Simulation summary

Formula, Space group, System, Method, Remark, Result, observed
hexagonal Co4GeBi, P-6m2, -, DFT (LDA), doubtful: it includes the strain energy of another functional's geometry, formation energy 0.25 eV per atom, -
orthorhombic GaAlPBi, Pmm2, -, DFT (PBE), without LO-TO splitting, highest zone-center phonon frequency 364 cm⁻¹, -
orthorhombic SnSi2Ge3, Imm2, +1.2% (001) biaxial strain, GFN1-xTB (tight binding), without LO-TO splitting, highest zone-center phonon frequency 344 cm⁻¹, -
tetragonal NiSnPF, P4/mmm, P = 4 GPa, TPSS, -, net magnetic moment 0.19 μB per atom, -
Be2Si, Fm-3m, +0.5% biaxial strain in the (001) plane, DFT (PBEsol), -, volume 12.2 Å³ per atom, -
rhombohedral Al2Bi2EuO7, R32, -, PBE+U, -, largest spin moment on one atom 6.720 μB, -
monoclinic TaSi3C2Ge2, Pm, -, DFT (r2SCAN), -, density of states within about 0.2 eV of the Fermi level 0.289 states/eV per atom, -
rhombohedral TiSi6C7, R3m, -1.5% (0001) biaxial strain, DFT (PBE), -, calculated band gap 0.77 eV, -
wurtzite CdSe, P63mc, -, PBEsol+D3(BJ), without LO-TO splitting, highest zone-center phonon frequency 203 cm⁻¹, -
orthorhombic samarium(III) sulfide, Pnma, -, DFT (r2SCAN), doubtful: it includes the strain energy of another functional's geometry, formation energy -2.15 eV per atom, Sm2S3 (phase not stated): formation enthalpy -1058 kJ/mol (298.15 K)
CaZn9Co2, P6/mmm, -, PET-OMat-S (machine-learned potential), doubtful: it relaxed to a cell whose proportions differ from the given one's by over 8%, volume 15.9 Å³ per atom, -
Nb3AsP2, Fdd2, -, PET-OMat-S (machine-learned potential), -, elastic Debye temperature 489.6 K, -
zinc-blende aluminum nitride, -, -, PET-OMat-S+D3(BJ) (machine-learned potential), -, Vickers hardness (empirical estimate) 19.15 GPa; longitudinal speed of sound in a polycrystal 10.62 km/s; transverse speed of sound in a polycrystal 6.238 km/s; elastic Debye temperature 941.9 K, "AlN (P63mc): Vickers hardness 12 GPa (ceramic, hot-pressed), longitudinal speed of sound 10.92 km/s (single crystal, average of measured single-crystal elastic constants), transverse speed of sound 6.27 km/s (typical polycrystalline ceramic, density 3.23 g/cm3), Debye temperature 950 K"
monoclinic RhRu, P2/m, -, DFT (PBE), -, density of states at the Fermi level 1.092 states/eV per atom, -
tetragonal CoMnMoSc, P4mm, -, DFT (PBE), -, density of states within about 0.2 eV of the Fermi level 0.866 states/eV per atom; mean Fermi velocity 2.140 10⁵ m/s; spin polarisation near the Fermi level 68.77 %; largest spin moment on one atom 1.064 μB, -
SrCaF4, P4/mmm, -, DFT (PBEsol), -, volume 14.6 Å³ per atom, -
orthorhombic ZnNiMg, Imma, uniaxial [100] strain of -0.75%, SevenNet-l3i5 (machine-learned potential), -, volume 14.5 Å³ per atom, -
orthorhombic ordered W0.75Mo0.25O3, Amm2, uniaxial [010] strain of +2.4%, DFT (PBE), doubtful, mean electron effective mass 0.24 electron masses, -
TaVS5, I4mm, -, PET-MAD-S 1.6 (machine-learned potential), without LO-TO splitting, highest zone-center phonon frequency 467 cm⁻¹, -
rock-salt CaO, Fm-3m, at 9 GPa, PBE+D3, doubtful; without LO-TO splitting, highest zone-center phonon frequency 309 cm⁻¹, CaO (Fm-3m) at ambient pressure: highest zone-centre phonon 311 cm⁻¹
orthorhombic Ni2CoMn, Pmm2, -, PET-OMat-S (machine-learned potential), without LO-TO splitting, highest zone-center phonon frequency 284 cm⁻¹, -
trigonal ZnCoOS, P3m1, -, LDA+U, -, net magnetic moment 0.75 μB per atom, -
tetragonal Pd2LaAs2, I4/mmm, -, DFT (PBE), -, volume 19.9 Å³ per atom, -
monoclinic GePSe3, C2/m, same cell size and shape as SnPSe3, rev-vdW-DF2, -, mean electron effective mass 0.21 electron masses, -